Computed values

crystal, space group, system, functional, remark, result, experiment
trigonal Ga₄SeS₃, P3m1, +1.6% biaxial strain in the (0001) plane, PBE+D3(BJ), -, lattice parameter along the a axis 3.707 Å; c-axis lattice parameter 15.44 Å; volumetric mass density 4.102 g/cm3; mean distance to the closest neighbouring atom 2.402 Å; shortest bond length from Ga to its first coordination sphere 2.382 Å; longest Ga–X distance (X = first-shell neighbor) 2.462 Å, -
hexagonal MnNa₆O₄, P6₃mc, -, DFT-PBEsol, -, lattice parameter along the a axis 7.645 Å; c-axis lattice parameter 5.869 Å; volumetric mass density 2.872 g/cm3; mean distance to the closest neighbouring atom 2.179 Å, -
tetragonal TaP, I4₁md, -, DFT-PBEsol, -, lattice parameter along the a axis 3.313 Å; c-axis lattice parameter 11.30 Å; volumetric mass density 11.35 g/cm3; mean distance to the closest neighbouring atom 2.512 Å; shortest bond length from Ta to its first coordination sphere 2.512 Å; longest Ta–X distance (X = first-shell neighbor) 2.523 Å, "a = 3.319, c = 11.341 Å (NbAs type), density 11.143 g/cm³ (X-ray)"
rutile-type CoF₂, -, -4.5% biaxial strain in the (001) plane, DFT-PBEsol, -, lattice parameter along the a axis 4.443 Å; c-axis lattice parameter 3.309 Å; volumetric mass density 4.928 g/cm3; mean distance to the closest neighbouring atom 1.929 Å; shortest bond length from F to its first coordination sphere 1.929 Å; longest F–X distance (X = first-shell neighbor) 2.051 Å, "unstrained CoF2 (rutile, P42/mnm): a = 4.7, c = 3.19 Å; unstrained CoF2 (tetragonal, P42/mnm): density 4.46 g/cm³"
GaN, -, at 12 GPa, DFT-PBEsol, -, lattice parameter along the a axis 3.122 Å; c-axis lattice parameter 5.089 Å; volumetric mass density 6.474 g/cm3; mean distance to the closest neighbouring atom 1.909 Å; shortest bond length from Ga to its first coordination sphere 1.909 Å; longest Ga–X distance (X = first-shell neighbor) 1.915 Å, "GaN (P63mc) at ambient pressure: a = 3.18, c = 5.17 Å; GaN (hexagonal, P63mc) at ambient pressure: density 6.1 g/cm³ (293 K)"
trigonal Al₅GaP₃As₃, P3m1, -2% biaxial strain in the (0001) plane, DFT-r2SCAN, -, lattice parameter along the a axis 3.863 Å; c-axis lattice parameter 19.50 Å; volumetric mass density 3.442 g/cm3; mean distance to the closest neighbouring atom 2.379 Å; shortest bond length from Al to its first coordination sphere 2.366 Å; longest Al–X distance (X = first-shell neighbor) 2.450 Å, -
scacchite (MnCl₂), -, -, rev-vdW-DF2, not the ground state, lattice parameter along the a axis 3.661 Å; c-axis lattice parameter 17.39 Å; volumetric mass density 3.106 g/cm3; mean distance to the closest neighbouring atom 2.530 Å; minimum Mn–neighbor distance d_min 2.530 Å, "a = 3.686 Å (CdCl2 type), density 2.98 g/cm³ (scacchite, specific gravity)"
hexagonal Pb₃Ga, P6₃/mmc, +1% biaxial strain in the (0001) plane, DFT-PBE, -, lattice parameter along the a axis 6.911 Å; c-axis lattice parameter 5.743 Å; volumetric mass density 9.664 g/cm3; mean distance to the closest neighbouring atom 3.421 Å; shortest bond length from Ga to its first coordination sphere 3.456 Å; longest Ga–X distance (X = first-shell neighbor) 3.481 Å, -
orthorhombic Cr₂LiNaF₈, Immm, +0.8% biaxial strain in the (100) plane, DFT-PBEsol, -, lattice parameter along the a axis 6.038 Å; unit cell dimension b 6.615 Å; c-axis lattice parameter 7.206 Å; volumetric mass density 3.299 g/cm3; mean distance to the closest neighbouring atom 1.933 Å; shortest bond length from Cr to its first coordination sphere 1.872 Å, -
tetragonal In₂PAs, P4̄m2, +2.25% uniaxial strain along [001], DFT-PBEsol, -, lattice parameter along the a axis 4.203 Å; c-axis lattice parameter 6.108 Å; volumetric mass density 5.163 g/cm3; mean distance to the closest neighbouring atom 2.583 Å; shortest bond length from In to its first coordination sphere 2.568 Å; longest In–X distance (X = first-shell neighbor) 2.628 Å, -
trigonal Hg₂SSe, P3m1, -, DFT-PBE, -, lattice parameter along the a axis 4.327 Å; c-axis lattice parameter 21.25 Å; volumetric mass density 7.405 g/cm3; mean distance to the closest neighbouring atom 2.630 Å; shortest bond length from Hg to its first coordination sphere 2.588 Å; longest Hg–X distance (X = first-shell neighbor) 2.716 Å, -
triclinic SbAsTa₂O₈, P1, -, DFT-r2SCAN, -, lattice parameter along the a axis 5.194 Å; unit cell dimension b 5.544 Å; c-axis lattice parameter 5.629 Å; volumetric mass density 7.142 g/cm3; mean distance to the closest neighbouring atom 1.897 Å; shortest bond length from O to its first coordination sphere 1.813 Å, -
EuRe2BSi, Cmcm, -, PBE+U, -, lattice parameter along the a axis 4.216 Å; unit cell dimension b 10.68 Å; c-axis lattice parameter 7.474 Å, -
monoclinic TaScO₄, Pc, at 3 GPa, DFT-PBEsol, -, lattice parameter along the a axis 4.974 Å; unit cell dimension b 5.069 Å; c-axis lattice parameter 5.090 Å; volumetric mass density 7.595 g/cm3; mean distance to the closest neighbouring atom 1.995 Å; shortest bond length from Sc to its first coordination sphere 2.049 Å, -
Mn3AgN, P-4m2, +2% biaxial strain in the (001) plane, DFT-PBEsol, -, lattice parameter along the a axis 3.988 Å; c-axis lattice parameter 3.750 Å; volumetric mass density 7.984 g/cm3; mean distance to the closest neighbouring atom 2.086 Å; shortest bond length from Ag to its first coordination sphere 2.692 Å; longest Ag–X distance (X = first-shell neighbor) 2.820 Å, -
rhombohedral AlBP₂, R3m, at 3 GPa, DFT-PBEsol, -, "lattice parameter along the a axis 3.469 Å; c-axis lattice parameter 17.75 Å; volumetric mass density 2.686 g/cm3; mean distance to the closest neighbouring atom 2.061 Å; ⟨dNN⟩ (P site, 4-fold coordination) 2.164 Å", -
monoclinic MnAg₂Li₃F₈, Cm, -, PBE+U, -, lattice parameter along the a axis 11.49 Å; unit cell dimension b 5.854 Å; c-axis lattice parameter 6.811 Å; lattice angle β of the conventional cell 125.7 deg, -
tetragonal NaBrF, I4/mmm, -, DFT (LDA), -, lattice parameter along the a axis 3.407 Å; c-axis lattice parameter 18.37 Å; volumetric mass density 3.798 g/cm3; mean distance to the closest neighbouring atom 2.250 Å; shortest bond length from Br to its first coordination sphere 2.341 Å; longest Br–X distance (X = first-shell neighbor) 2.419 Å, -
Ba3Mg2Bi3, P-4m2, at 3 GPa, DFT-PBE, -, lattice parameter along the a axis 4.847 Å; c-axis lattice parameter 12.04 Å; volumetric mass density 6.382 g/cm3; mean distance to the closest neighbouring atom 3.408 Å; shortest bond length from Ba to its first coordination sphere 3.304 Å; longest Ba–X distance (X = first-shell neighbor) 3.615 Å, -
4H-SiC, P63mc, +1% uniaxial strain along [11-20], DFT-PBEsol, -, lattice parameter along the a axis 3.086 Å; c-axis lattice parameter 10.09 Å; volumetric mass density 3.183 g/cm3; mean distance to the closest neighbouring atom 1.889 Å; shortest bond length from Si to its first coordination sphere 1.888 Å; longest Si–X distance (X = first-shell neighbor) 1.899 Å, "unstrained SiC (4H, P63mc): a = 3.081, c = 10.085 Å, density 3.22 g/cm³ (298 K, from lattice parameters)"
rhombohedral YLa₅O₉, R3, -, DFT-PBE, -, lattice parameter along the a axis 6.748 Å; c-axis lattice parameter 18.41 Å; volumetric mass density 6.363 g/cm3; mean distance to the closest neighbouring atom 2.379 Å, -
rhombohedral Al₂InSc₂N₅, R3̄m, -, DFT-PBE, -, lattice parameter along the a axis 3.104 Å; c-axis lattice parameter 38.10 Å; volumetric mass density 5.151 g/cm3; mean distance to the closest neighbouring atom 2.166 Å; shortest bond length from N to its first coordination sphere 2.107 Å; longest N–X distance (X = first-shell neighbor) 2.314 Å, -
monoclinic TiO, -, +1% biaxial strain in the (001) plane, DFT-r2SCAN, -, lattice parameter along the a axis 9.413 Å; unit cell dimension b 4.178 Å; c-axis lattice parameter 5.806 Å; volumetric mass density 4.871 g/cm3; mean distance to the closest neighbouring atom 2.052 Å; shortest bond length from O to its first coordination sphere 1.984 Å, "TiO (C2/m): a = 9.34 Å (diffraction, on the paper's own axes); unstrained TiO (α, monoclinic, C2/m): density 4.93 g/cm³ (theoretical density)"
Mn6FeNi7, P4/mmm, -4.5% biaxial strain in the (001) plane, DFT-PBE, -, lattice parameter along the a axis 2.798 Å; c-axis lattice parameter 21.99 Å; volumetric mass density 7.678 g/cm3; mean distance to the closest neighbouring atom 2.524 Å; shortest bond length from Fe to its first coordination sphere 2.504 Å; longest Fe–X distance (X = first-shell neighbor) 2.504 Å, -